Computed values

When sodium indate (NaInO2) (space group R-3m, no. 166) (-1.5% uniaxial strain along [0001]) is calculated with PBEsol, the elastic constant C33 is 149.6 GPa, the elastic constant C44 is 49.17 GPa, the energy relative to the unstrained cell is 1.335 meV/atom, the uniaxial stress, positive in tension is -2.009 GPa, the Poisson's ratio (Hill average) is 0.254 and the longitudinal speed of sound in a polycrystal is 5.695 km/s.
We ran r²SCAN on Al3RhCo (space group P3m1, no. 156) and found that its elastic constant C33 is 311.3 GPa, its elastic constant C44 is 71.50 GPa, its Drude plasma energy (mean over directions) is 5.234 eV, its Drude plasma energy (in the basal plane) is 5.463 eV, its Drude plasma energy (along c) is 4.742 eV and its resistivity times mean free path, ρλ (mean over directions) is 8.955 10⁻¹⁶ Ω m².
When ZnMg3O4 (space group P4/mmm, no. 123) is calculated with PBEsol, the elastic constant C33 is 284.7 GPa, the elastic constant C44 is 125.9 GPa, the Poisson's ratio (Hill average) is 0.229, the longitudinal speed of sound in a polycrystal is 8.365 km/s, the transverse speed of sound in a polycrystal is 4.959 km/s and the elastic Debye temperature is 773.1 K.
We ran r²SCAN on Zr2MoC2N (space group P3m1, no. 156) and found that its elastic constant C33 is 463.9 GPa, its elastic constant C44 is 178.4 GPa, its Drude plasma energy (mean over directions) is 3.135 eV, its Drude plasma energy (in the basal plane) is 3.490 eV, its Drude plasma energy (along c) is 2.263 eV and its resistivity times mean free path, ρλ (mean over directions) is 17.79 10⁻¹⁶ Ω m².
We ran PBEsol on α-germanium(II) telluride (space group R3m, no. 160) (at 1 GPa) and found that its elastic constant C33 is 65.35 GPa, its elastic constant C44 is 48.18 GPa, its Poisson's ratio (Hill average) is 0.203, its longitudinal speed of sound in a polycrystal is 3.903 km/s, its transverse speed of sound in a polycrystal is 2.381 km/s and its elastic Debye temperature is 265.4 K. As measured, GeTe (R3m) at ambient pressure has a Poisson's ratio of 0.27 (resonant ultrasound spectroscopy at room temperature), a longitudinal speed of sound of 3.3 km/s (polycrystal, resonant ultrasound spectroscopy) and a transverse speed of sound of 1.8 km/s (polycrystal, resonant ultrasound spectroscopy). As measured, GeTe (rhombohedral, R3m) at ambient pressure has a Debye temperature of 215.3 K (ceramic, 300 K, from elastic constants, derived from ultrasonic sound velocities).
We ran PBEsol on TlBiS2 (space group R-3m) and found that its elastic constant C33 is 63.51 GPa, its elastic constant C44 is 31.83 GPa, its Poisson's ratio (Hill average) is 0.279, its longitudinal speed of sound in a polycrystal is 3.260 km/s, its transverse speed of sound in a polycrystal is 1.805 km/s and its elastic Debye temperature is 201.8 K.
When Al2YInN4 (space group I-4, no. 82) is calculated with PBEsol, the elastic constant C33 is 165.5 GPa, the elastic constant C44 is 98.03 GPa, the Poisson's ratio (Hill average) is 0.336, the longitudinal speed of sound in a polycrystal is 6.874 km/s, the transverse speed of sound in a polycrystal is 3.419 km/s and the elastic Debye temperature is 483.6 K.
We ran PBEsol on Al2W3Ti3 (space group R32, no. 155) and found that its elastic constant C33 is 277.3 GPa, its elastic constant C44 is 79.07 GPa, its Poisson's ratio (Hill average) is 0.332, its longitudinal speed of sound in a polycrystal is 5.234 km/s, its transverse speed of sound in a polycrystal is 2.627 km/s and its elastic Debye temperature is 352.1 K.
We ran PBEsol on AlSc3N4 (space group I4/mmm, no. 139) (-1% biaxial strain in the (001) plane) and found that its elastic constant C33 is 416.7 GPa, its elastic constant C44 is 182.0 GPa, its energy relative to the unstrained cell is 3.229 meV/atom, its mean in-plane stress, positive in tension is -4.776 GPa, its Poisson's ratio (Hill average) is 0.202 and its longitudinal speed of sound in a polycrystal is 10.31 km/s.
When AlInN2 (space group P3m1, no. 156) is calculated with PBEsol, the elastic constant C33 is 332.7 GPa, the elastic constant C44 is 62.08 GPa, the Poisson's ratio (Hill average) is 0.297, the Vickers hardness (empirical estimate) is 11.44 GPa, the longitudinal speed of sound in a polycrystal is 6.938 km/s and the transverse speed of sound in a polycrystal is 3.725 km/s.
When silver subfluoride (Ag2F) (space group P-3m1, no. 164) is calculated with PBEsol, the elastic constant C33 is 231.6 GPa, the elastic constant C44 is 14.88 GPa, the Poisson's ratio (Hill average) is 0.397, the longitudinal speed of sound in a polycrystal is 3.888 km/s, the transverse speed of sound in a polycrystal is 1.606 km/s and the elastic Debye temperature is 222.8 K.
When MoGeSi (space group P4/nmm, no. 129) is calculated with r²SCAN, the elastic constant C33 is 428.2 GPa, the elastic constant C44 is 185.9 GPa, the Drude plasma energy (mean over directions) is 2.157 eV, the Drude plasma energy (in the basal plane) is 2.011 eV, the Drude plasma energy (along c) is 2.423 eV and the resistivity times mean free path, ρλ (mean over directions) is 62.91 10⁻¹⁶ Ω m².
When hexagonal diamond Si (space group P63/mmc) (+2% biaxial strain in the (0001) plane) is calculated with PBEsol, the elastic constant C33 is 198.6 GPa, the elastic constant C44 is 47.21 GPa, the energy relative to the unstrained cell is 10.89 meV/atom, the mean in-plane stress, positive in tension is 4.231 GPa, the Poisson's ratio (Hill average) is 0.206 and the longitudinal speed of sound in a polycrystal is 8.430 km/s. When unstrained Si (Fd-3m) is measured, the Poisson's ratio is 0.27 (single crystal, in (100) plane) and the longitudinal speed of sound is 8600 m/s.
We ran PBEsol on GaBAsSb (space group R3m) (+2.4% biaxial strain in the (0001) plane) and found that its elastic constant C33 is 175.3 GPa, its elastic constant C44 is 48.71 GPa, its energy relative to the unstrained cell is 12.83 meV/atom, its mean in-plane stress, positive in tension is 4.263 GPa, its Poisson's ratio (Hill average) is 0.187 and its longitudinal speed of sound in a polycrystal is 5.109 km/s.
We ran PBEsol on Zn4SeTe3 (space group P-4m2, no. 115) and found that its elastic constant C33 is 73.12 GPa, its elastic constant C44 is 32.98 GPa, its Poisson's ratio (Hill average) is 0.300, its longitudinal speed of sound in a polycrystal is 3.909 km/s, its transverse speed of sound in a polycrystal is 2.091 km/s and its elastic Debye temperature is 233.2 K.
When Zn2STe (space group P-4m2) is calculated with PBEsol, the elastic constant C33 is 84.27 GPa, the elastic constant C44 is 36.09 GPa, the Poisson's ratio (Hill average) is 0.306, the longitudinal speed of sound in a polycrystal is 4.383 km/s, the transverse speed of sound in a polycrystal is 2.316 km/s and the elastic Debye temperature is 269.8 K.
When Zr2Fe (space group I4/mcm) is calculated with PBEsol, the elastic constant C33 is 206.6 GPa, the elastic constant C44 is 24.72 GPa, the Poisson's ratio (Hill average) is 0.389, the longitudinal speed of sound in a polycrystal is 4.891 km/s, the transverse speed of sound in a polycrystal is 2.083 km/s and the elastic Debye temperature is 267.7 K. As measured, it has a Debye temperature of 261 K (polycrystal, calorimetric, relaxation calorimetry).
When rutile germanium(IV) oxide is calculated with PBEsol, the elastic constant C33 is 534.3 GPa, the elastic constant C44 is 140.9 GPa, the Poisson's ratio (Hill average) is 0.260, the longitudinal speed of sound in a polycrystal is 8.113 km/s, the transverse speed of sound in a polycrystal is 4.623 km/s and the elastic Debye temperature is 723.9 K. Experimentally, GeO2 (P42/mnm) has a C33 of 599.4 GPa (single crystal, ultrasonics), a C44 of 161.5 GPa (single crystal, ultrasonics), a Poisson's ratio of 0.26 (tetragonal, isotropic average), a longitudinal speed of sound of 8.56 km/s (rutile, 293 K, Hill average of single-crystal elastic constants, ultrasonic pulse), a transverse speed of sound of 4.902 km/s (rutile, 293 K, Hill average of single-crystal elastic constants, ultrasonic pulse) and a Debye temperature of 773.3 K (rutile, 293 K, from elastic constants, Hill average of single-crystal elastic constants, ultrasonic pulse).
We ran PBEsol on GaBaGeH (space group P3m1, no. 156) and found that its elastic constant C33 is 63.28 GPa, its elastic constant C44 is 43.70 GPa, its Poisson's ratio (Hill average) is 0.189, its longitudinal speed of sound in a polycrystal is 4.228 km/s, its transverse speed of sound in a polycrystal is 2.618 km/s and its elastic Debye temperature is 314.2 K.
We ran PBEsol on Al6WTi (space group P4/mmm, no. 123) and found that its elastic constant C33 is 277.2 GPa, its elastic constant C44 is 106.0 GPa, its Poisson's ratio (Hill average) is 0.204, its longitudinal speed of sound in a polycrystal is 6.958 km/s, its transverse speed of sound in a polycrystal is 4.243 km/s and its elastic Debye temperature is 564.7 K.
When SrGaSnH (space group P3m1) is calculated with PBEsol, the elastic constant C33 is 53.54 GPa, the elastic constant C44 is 32.82 GPa, the Poisson's ratio (Hill average) is 0.196, the longitudinal speed of sound in a polycrystal is 4.064 km/s, the transverse speed of sound in a polycrystal is 2.500 km/s and the elastic Debye temperature is 296.4 K.
We ran PBE+D3(BJ) on brucite (MgH2O2) and found that its elastic constant C33 is 78.48 GPa, its elastic constant C44 is 29.83 GPa and its Poisson's ratio (Hill average) is 0.198. Experimentally, MgH2O2 (P-3m1) has a C33 of 46.3 GPa (brucite, trigonal, single crystal, 300 K, Brillouin scattering) and a C44 of 21.7 GPa (brucite, trigonal, single crystal, 300 K, Brillouin scattering).
When rhombohedral tetraaluminium tricarbide (space group R-3m, no. 166) (at 16 GPa) is calculated with PBEsol, the elastic constant C33 is 471.7 GPa, the elastic constant C44 is 111.6 GPa, the Poisson's ratio (Hill average) is 0.262, the longitudinal speed of sound in a polycrystal is 11.04 km/s, the transverse speed of sound in a polycrystal is 6.269 km/s and the elastic Debye temperature is 945.6 K.
We ran PBEsol on ZnSiN2 (space group R3m) (-3% biaxial strain in the (0001) plane) and found that its elastic constant C33 is 432.8 GPa, its elastic constant C44 is 74.38 GPa, its energy relative to the unstrained cell is 26.40 meV/atom, its mean in-plane stress, positive in tension is -13.44 GPa, its Poisson's ratio (Hill average) is 0.308 and its longitudinal speed of sound in a polycrystal is 8.316 km/s.